Computed values

## hexagonal ZrNb2GeC2 [P6_3/mmc, #194]
PBEsol, Reuss's bound at 300 K results
BR (300 K, PBEsol): 208.4 GPa

## hexagonal Pt2HgTe [P-6m2, #187]
r2SCAN+rVV10 results
calculated density: 14.54 g/cm3
formation energy ΔEcp relative to the most competing phases: 92 meV atom⁻¹
cohesion energy: 4.01 eV atom⁻¹
density of states at the Fermi level: 0.53 per eV per atom

## tetragonal Li2SbTe5 [P4/mmm, #123], wavelength: 800, thickness: 10
PBEsol results
minimum plasma energy over polarizations: 4.53 eV
second-largest principal plasma energy ħω_p as a fraction of the largest: 0.79
transparency bandwidth above the lowest plasmon energy: 0.00 eV
reflectivity R(λ = 800 nm): 79 %
quasi-static Q_LSPR (−ε1/ε2) at 800 nm: 1.14
lightness index L*: 91

## tetragonal YCo2Si2 [I4/mmm, #139]
r2SCAN results
formation energy: -0.8 eV atom⁻¹

## tetragonal Y2ZrMoO8 [P4/nbm, #125]
a calculation of effective masses (r2SCAN on HSE06's structure, without spin-orbit coupling) results
minimum eigenvalue of the hole effective-mass tensor: 3.27 mₑ
energy separation to the next band at the valence band maximum: 0.00 eV
minimum CB to CB+1 separation ΔE_min around the CBM: 0.08 eV
smallest energy separation to the next band among states near the valence band maximum: 0.00 eV
magnitude of the exchange splitting of the conduction band edge: 0.00 eV
absolute VBM offset between spin channels: 0.00 eV

## monoclinic Sc(CN2)F [C2/c, #15]
HSE06 results
formation energy: -1.7 eV atom⁻¹

## O3-type sodium chromium disulfide
r2SCAN results
calculated density: 3.23 g/cm3
formation energy ΔEcp relative to the most competing phases: -106 meV atom⁻¹
cohesion energy: 3.89 eV atom⁻¹
experiment: density = 3.3 g/cm³ (caswellsilverite, calculated from cell, X-ray)

## 1T-silicon ditelluride [P-3m1, #164]
r2SCAN results
V/N: 29 Å³ per atom

## tetragonal Cs2Pb2ClF5 [P4mm, #99]
r2SCAN results
calculated energy band gap: 3.8 eV

## BiSI [P3m1]
HSE06 results
calculated energy band gap: 2.5 eV
experiment: BiSI (Pnma): band gap = 1.59 eV

## hexagonal CaHSeI [P6_3mc, #186]
HSE06 results
calculated min. direct gap: 4.77 eV

## monoclinic TlSbP2S6 [P2_1, #4]
G0W0 with spin-orbit coupling results
calculated energy band gap: 3.0 eV
experiment: band gap = 2.34 eV (powder, diffuse reflectance)

## orthorhombic BaGeTeS [Pmn2_1, #31]
r2SCAN with independent particles and HSE06's gap results
theoretical maximum solar cell efficiency for a film 50 nm thick: 22.2 %

## orthorhombic KNa2GaO3 [Pnma, #62]
r2SCAN results
electronic part of the relative permittivity (εel): 2.82
lowest zone-center optical phonon frequency: 47 1/cm
wavenumber of the highest vibrational mode at the Brillouin zone center with TO–LO splitting: 761 1/cm
lowest IR-active phonon frequency: 53 1/cm
static birefringence Δn(0): 1.85

## hexagonal PrRh3B2 [P6/mmm, #191]
r2SCAN+rVV10 results
ωp,max: 7.09 eV
plasma frequency anisotropy ωp,max/ωp,mid: 2.2

## tetragonal SrPbS2 [I4_1/amd, #141]
r2SCAN+rVV10 results
maximum Brillouin figure of merit n⁷p²/(ρv): 2839 10⁻⁹ m² s/kg
mean refractive index change per unit pressure: 18.47 10⁻³ per GPa
maximum stress-optic coefficient: 35.12 per TPa
max. AOFM for longitudinal acoustic waves: 58.17 10⁻¹⁵ s³/kg